LDA predicts that ordered W0.5Mo0.5SeTe in P-6m2 has an electron effective mass m* of 0.70 m_e. PBEsol predicts that ordered Ga0.5In0.5Sb in P3m1 has a formation energy per atom of -0.07 eV atom⁻¹. PBE gives ordered Cd0.5Zn0.5S0.5Se0.5 in P3m1 (ε_biax = +2.4% in the (0001) plane) a softest optical mode frequency at q = 0 (negative if unstable) of 48.46 cm-1. PBE predicts that Mg2CdZnO4 in P4/mmm (-2% uniaxial strain along [110]) has a V/N of 11.0 Å³/atom. In the lab, Pd2Si (P-62m) shows a formation enthalpy of -240.2 kJ/mol, or -0.8297 eV/atom. AM05 gives Pd2Si in Pnnm (remark: doubtful: it includes the strain energy of another functional's geometry) a formation energy per atom of -0.49 eV atom⁻¹. PBE predicts that YScInN3 in I4mm (+4.5% biaxial strain in (110), no Poisson relaxation) has an average nearest-neighbor distance of 2.278 Å, a shortest Sc–X distance (X in the first shell) of 2.181 Å and a distance from scandium to the furthest atom in its first coordination sphere of 2.476 Å. In the lab, Fe3Ge (P63/mmc) shows a volume of 12.21 Å³/atom (diffraction). PBEsol predicts that L12 Fe3Ge has a V/N of 11.6 Å³/atom. PBE gives TiSiAs2O in Cm (remark: doubtful: it includes the strain energy of another functional's geometry) a formation energy per atom of -0.90 eV atom⁻¹. PET-OMat-S (machine-learned potential) gives GeSc2SeTe3 in Imm2 a V/N of 28.5 Å³/atom. PBEsol predicts that SrFe2ZrO6 in Imm2 (+1% biaxial strain in the (001) plane, other dimensions held) has a net magnetization of 0.60 Bohr magnetons per atom. Measurements on CdTiO3 (Pnma) find a band gap of 2.8 eV (powder, diffuse reflectance). HSEsol predicts that perovskite CdTiO3 in Pnma has a calculated direct band gap of 3.669 eV. Experimentally, unstrained LaAlO3 (perovskite) has a band gap of 5.6 eV (d-state bandgap). GW (G0W0@PBEsol) gives cubic LaAlO3 in Pm-3m (ε_biax = +1% in the (111) plane) a calculated E_gap of 4.73 eV. r2SCAN predicts that ordered Cd0.5Zn0.5Te in R3m has a length of lattice vector a of 4.471 Å, a c of 44.14 Å, a D_calc of 5.645 g/cm3 and an average nearest-neighbor distance of 2.712 Å. PBE+U gives LiAgNi2O4 in P6_3/mmc a max. atomic spin moment ms of 1.470 μ_B. GFN1-xTB (tight binding) gives an atomically thin sheet of PtS2 a calculated E_gap of 1.50 eV. PBE gives Cs2PbGeI6 in P4/mmm a V/N of 48.3 Å³/atom. PBE gives LaRh2As2 in P4/nmm (ε_biax = -0.75% in the (001) plane) a DOS within ~0.2 eV of EF of 0.668 states/eV per atom, a strain energy of 1.107 meV per atom and a mean biaxial stress (tension positive) of -1.192 GPa. PBEsol predicts that cubic Li3Bi has a calculated direct band gap of 1.115 eV. PBEsol gives Ta2Nb2WC5 in R-3m (ε_biax = +2% in the (0001) plane) (remark: doubtful: the k-mesh, or the interpolation on it, may be too coarse) a DOS within ~0.2 eV of EF of 0.382 states/eV per atom. RPBE gives ordered Sn0.5Si0.5O2 in C222_1 a harmonic mean of the directional hole effective masses of 3.917 m_e. GW (G0W0@PBE) gives Li3SI in R3 a calculated direct band gap of 5.068 eV. optB88-vdW gives IrZn in P6_3/mmc (remark: doubtful) a DOS within ~0.2 eV of EF of 0.647 states/eV per atom and an average Fermi velocity of 5.858 10⁵ m/s. Experimentally, Si3N4 (Fd-3m) has a band gap of 4.85 eV (powder, soft X-ray emission and absorption). PBEsol gives β-Si3N4 (initial space group P63/m) a calculated direct band gap of 4.354 eV. GLLB-SC predicts that InGa2P3 in P3m1 (under uniaxial strain of -2% in the [0001] direction) has a calculated E_gap of 1.84 eV. LDA (VWN)+U predicts that BaFe2HfO6 in R3 has a max. atomic spin moment ms of 4.041 μ_B. PET-OMat-S (machine-learned potential) predicts that AuCuSb in P4/nmm has a V/N of 19.1 Å³/atom. LDA predicts that LiZnAuSn in F-43m has a formation energy per atom of -0.29 eV atom⁻¹. Experiment gives ZrN (Fm-3m) a bulk modulus of 216 GPa (single crystal, from measured single-crystal elastic constants). PET-MAD-S 1.6 (machine-learned potential) predicts that rock-salt ZrN has a K0 of 209 GPa. As measured, GaTe0.5Se0.5 (alloy, monoclinic, C2/m) has a band gap of 1.8 eV (nanostructure, photoluminescence). HSE06@PBE gives Ga2TeSe in P-6m2 (at 2 GPa) a calculated direct band gap of 0.868 eV. PBE gives La2Au4AgAl in R-3m a DOS within ~0.2 eV of EF of 0.502 states/eV per atom. PBE predicts that Rb2MoO4 in C2/m (+0.75% uniaxial strain along [100]) (remark: doubtful: it includes the strain energy of another functional's geometry) has a strain energy of -0.643 meV per atom. r²SCAN+D3(BJ) predicts that an atomically thin sheet of WSeTe (-2% in-plane biaxial strain) (remark: doubtful) has an ionization potential (IP) of 5.44 eV.